Simulation summary

B2 LiHg (under uniaxial strain of +1.5% in the [110] direction, other dimensions fixed) was studied in PBEsol, where its lowest q = 0 optical phonon frequency ν_opt (minus sign if imaginary) equals 264.6 cm⁻¹.

Cs2YAgCl6 (Fm-3m) ((001) in-plane biaxial strain of +1%) was studied in PBEsol, where its mass density equals 3.764 g/cc, its average nearest-neighbor distance ⟨dNN⟩ equals 2.837 Å, its minimum distance from Cl to its nearest neighbors equals 2.604 Å, its longest Cl bond length in the first coordination shell equals 2.722 Å and its out-of-plane strain ε⊥ for the (001) orientation equals -0.967 %.

Within PBE+D3(BJ), BiBr3 (P63/m) (remark: doubtful: it relaxed to a cell whose proportions differ from the given one's by over 8%) is found to have a volume per atom of 32 Å^3/atom. When BiBr3 (C2/m) is measured, the volume is 36.37 Å³/atom (diffraction).

ordered Sr0.5Ca0.5HfO3 (Imm2) was studied in LDA, where its formation enthalpy equals -3.8 eV atom⁻¹.

Within LDA, BaCoF4 (Cmc21) (+0.5% biaxial strain in the (001) plane) is found to have a calculated energy band gap of 0.0 eV.

SnSSe (Cc) was studied in LDA (remark: doubtful), where its hole effective mass mh* harmonically averaged over directions equals 0.499 m0.

Within PBEsol, Al3V2As3 (R32) (treated as non-magnetic) is found to have a mean density of states in a window of roughly ±0.2 eV centred on EF of 0.973 states/eV per atom and an energy relative to the solution obtained from ferromagnetic initial spins of 67.55 meV per V atom.

Within PBEsol, Au2CuAl (I-4m2) is found to have a mass density of 13.50 g/cc, an average nearest-neighbor distance ⟨dNN⟩ of 2.688 Å, an a-axis length of 3.801 Å, a unit-cell parameter c of 8.251 Å and a mean distance d_avg of the 12 nearest atoms from the Au site of 2.766 Å.